First-principles data

crystal & symmetry & system & theory & remark & result & expt. \\
\hline
Ba₂HoInTe₅ & No. 36 & - & DFT-HSE06 & 4f levels left out & calculated band gap 1.4 eV & - \\
LiAgZnGeO₄ & No. 7 & - & an optimally tuned hybrid (PBE-based, with a spin-orbit correction) & - & calculated excess of the least direct gap over the band gap, by the optimally tuned hybrid 0.42 eV & - \\
CePt₈ & No. 162 & V(Pt)⁰ center, Pt-rich regime & DFT-r2SCAN & - & defect formation energy 0.1 eV & - \\
β-Y₅Mg₂₄ & - & - & DFT-r2SCAN & - & density 2.41 g/cm³; energy above competing phases 10 meV/atom; cohesive energy 2.19 eV/atom; states at Fermi level 0.62 per eV per atom & - \\
Na₄Li₂RhSb₄ & No. 128 & - & r2SCAN+rVV10 & - & energy of formation -0.4 eV per atom & - \\
SrCaAlTaO₆ & No. 146 & (01-12) facet & DFT-r2SCAN & - & surface energy 1.4 J/m² & - \\
CsCl-type RhIn & No. 221 & (110) facet, slab: large & DFT-r2SCAN & - & adsorption energy of H by r2SCAN -0.44 eV; adsorption energy of S by r2SCAN -1.16 eV; adsorption energy of H less that of S by r2SCAN 0.72 eV & - \\
HgF₂·H₂O & No. 129 & - & r2SCAN+rVV10 & - & density 7.09 g/cm³; cohesive energy 3.00 eV/atom & - \\
Fe₃Ga₂Te₂ & No. 12 & - & DFT-r2SCAN & - & net moment 0.0 μB per atom & - \\
NaMg2GaTe4 & I-4 & - & r2SCAN+rVV10 & - & volume 34 Å³ per atom & - \\
Na₂TeO₄ (sodium tellurate(VI)) & No. 60 & - & revTPSS & - & volume 13 Å³ per atom & volume = 13.22 Å³/atom (diffraction) \\
Nd₂Ni₂Al & No. 71 & - & DFT-r2SCAN & - & shear modulus 29 GPa; Young's modulus 77 GPa & - \\